Calculated properties

Compound & Symmetry & System & Functional & Result & experiment \\
\hline
tetragonal CaTiO3 & I4/mcm & -1% biaxial strain in the (001) plane & PET-MAD-S 1.6 (machine-learned potential) & volume 11.0 Å^3/atom & unstrained CaTiO3 (I4/mcm): volume 11.76 Å³/atom (298 K, diffraction) \\
Bi$_{2}$S$_{3}$ (bismuth sulphide) & - & two-dimensional (2D) nanosheet, +1.2% biaxial strain in its plane & PBE & electron affinity 5.51 eV & - \\